How well do first-principles methods describe KYGeS4 (P21)?

Band gap
- calculated, GLLB-SC: 4.26 eV
- calculated, HSE: 3.46 eV
- calculated, GW (G0W0@r2SCAN): 4.19 eV
- calculated, r2SCAN+rVV10: 2.80 eV
- calculated, an optimally tuned hybrid with spin-orbit coupling: 4.29 eV
- calculated, r²SCAN: 2.87 eV
- calculated, HSEsol: 3.43 eV
- calculated, DD-r2SCANH with spin-orbit coupling: 4.31 eV
- measured: 3.15 eV